cubic Co2P (#225) / GGA-PBEsol / mean atomic volume 11.0 Å³ per atom; vs experimental value: Co2P (Pnma): volume = 10.92 Å³/atom (diffraction)
Pb2FeBiO6 (Fm-3m), at 5 GPa / GGA-PBE (remark: not the ground state) / net magnetization 0.29 μ_B/atom
TiMo2ReTe8 (P-6m2) / rev-vdW-DF2 / mean atomic volume 25.9 Å³ per atom
B2 AlIr (#221) / PET-OMat-S (machine-learned potential) / mean atomic volume 13.7 Å³ per atom
Ta3Pb (Pm-3n) / GGA-PBEsol / density of states within about 0.2 eV of the Fermi energy 1.046 states/eV per atom
tetragonal CdAs2 (#98), +2% biaxial strain in the (001) plane / GGA-PBEsol / a 8.103 Å / cell length c 4.590 Å / mass per unit volume 5.781 g/cc / mean distance to the closest neighbouring atom 2.537 Å / distance from cadmium to the closest atom in its first coordination shell 2.703 Å / first-shell Cd bond distance (max.) 2.703 Å; vs experimental value: unstrained CdAs2 (tetragonal, I4122): a = 7.954, c = 4.678 Å (300 K), density = 5.64 g/cm³
orthorhombic ordered Nb0.75Ta0.25O2 (#21), +2.25% shear strain between [100] and [001] / PET-MAD-S 1.6 (machine-learned potential) / strain energy 4.016 meV/atom / shear stress 4.590 GPa
hexagonal Pd5Ca (#191), -1.6% biaxial strain in the (0001) plane / GGA-PBE / mean atomic volume 18.3 Å³ per atom; vs experimental value: unstrained Pd5Ca (P6/mmm): volume = 16.15 Å³/atom (diffraction)
Bi2Se3, sheet, +0.8% biaxial strain in its plane / GGA-PBEsol / mean distance to the closest neighbouring atom 2.774 Å / distance between the outermost atomic planes 6.127 Å / distance from bismuth to the closest atom in its first coordination shell 2.707 Å / first-shell Bi bond distance (max.) 3.160 Å
tetragonal Nb4TlO5F (#123) / SevenNet-l3i5 (machine-learned potential) / VRH shear modulus G 60.34 GPa / modulus of elasticity (Hill average) 154.6 GPa / single-crystal elastic constant C11 351.9 GPa / single-crystal elastic constant C12 76.00 GPa / single-crystal elastic constant C13 38.13 GPa / single-crystal elastic constant C33 150.4 GPa
cubic CdKI3 (#221), at 6 GPa / CHGNet 0.3.0 (machine-learned potential) (remark: without LO-TO splitting) / highest phonon wavenumber at q = 0 (without LO–TO splitting) 156 1/cm
orthorhombic VScSiGe (#26), -2.4% biaxial strain in the (100) plane / GGA-PBEsol / mean atomic volume 15.2 Å³ per atom
Pt2Ni2GeSi3 (Pm), -1.6% biaxial strain in the (010) plane / PET-OMat-S (machine-learned potential) / mean atomic volume 14.1 Å³ per atom
cubic NiAg3 (#221) / GGA-PBE / Poisson's ratio (Hill) 0.383 / vL (polycrystal) 3.899 km s⁻¹ / polycrystalline transverse sound velocity 1.696 km s⁻¹ / Debye temperature from elastic wave velocities 226.4 K
tetragonal ordered Hf0.25Zr0.75O2 (#115) / GLLB-SC (remark: doubtful) / hole eff. mass (directional harmonic avg.) 1.607 m_0
tetragonal Ti2SrPbO6 (#99) / GGA-PBE (remark: doubtful: it includes the strain energy of another functional's geometry) / E_f -2.68 eV per atom
TeSe2 (P43212), +2% biaxial strain in the (110) plane, other dimensions held / AM05 / electron band mass 0.27 m_0
rhombohedral Hf3Si3N8 (#146) / GGA-PBEsol / hole eff. mass (directional harmonic avg.) 1.510 m_0 / VRH shear modulus G 76.29 GPa / modulus of elasticity (Hill average) 197.6 GPa / single-crystal elastic constant C11 253.2 GPa / single-crystal elastic constant C12 116.2 GPa
orthorhombic ordered Hf0.5Ti0.5VO4 (#35), -2.4% uniaxial strain along [100] / GGA-PBE (remark: doubtful: the average over energy may be far from the value at the Fermi level itself, and can even change the other way) / spin polarization around the Fermi energy 94.48 %
cotunnite (PbCl2) (#62), +1.5% biaxial strain in the (001) plane / r²SCAN / first-shell Pb bond distance (max.) 3.158 Å / strain component in the direction normal to (001) -1.292 %
V2WMoSe8 (P-6m2) / rev-vdW-DF2 / E_f -0.67 eV per atom
Pd3Zn (R-3m) / DFT-LDA / mean atomic volume 13.9 Å³ per atom
delta′-NbN (#194), -2% biaxial strain in the (10-10) plane / PET-OMAD-S (machine-learned potential) / strain energy 14.72 meV/atom / average in-plane stress (tensile positive) -11.53 GPa
orthorhombic Al6CuNi5 (#65), +1.2% shear strain between [001] and [100] / EAM (force field) / strain energy 0.381 meV/atom / shear stress 0.760 GPa
orthorhombic SiO2 (#20), -1.5% biaxial strain in the (100) plane / GLLB-SC / calculated electronic band gap 10.09 eV; vs experimental value: unstrained SiO2 (phase not stated): band gap = 9.0 eV (300 K)
tetragonal NiAg (#123), -1.2% uniaxial strain along [001] / GGA-PBEsol / mean atomic volume 13.4 Å³ per atom
beta-InSe / PBE+D2 / mean atomic volume 28.5 Å³ per atom
cubic MoHfSi (#216) / PET-OMat-S (machine-learned potential) (remark: without LO-TO splitting) / highest phonon wavenumber at q = 0 (without LO–TO splitting) 213 1/cm
Ge5Si7 (P3m1), -0.5% biaxial strain in the (10-10) plane / PET-OMat-S (machine-learned potential) / mean atomic volume 21.5 Å³ per atom
In4PAs2Sb (Pmm2) / PET-OMat-S (machine-learned potential) / VRH shear modulus G 24.72 GPa / modulus of elasticity (Hill average) 62.99 GPa / Poisson's ratio (Hill) 0.274 / Vickers hardness predicted by an empirical model 3.733 GPa / vL (polycrystal) 3.907 km s⁻¹ / polycrystalline transverse sound velocity 2.180 km s⁻¹
tetragonal ordered BaZr0.5Hf0.5O3 (#123) / GGA-PBEsol / mass per unit volume 7.318 g/cc / mean distance to the closest neighbouring atom 2.253 Å / a 4.172 Å / cell length c 8.347 Å / Hf-site bond length averaged over the 6 nearest neighbours 2.081 Å
wurtzite-derived MgGeN2, -3% biaxial strain in the (001) plane, other dimensions held / DFT-LDA / hole eff. mass (directional harmonic avg.) 0.690 m_0 / strain energy 29.34 meV/atom / average in-plane stress (tensile positive) -14.25 GPa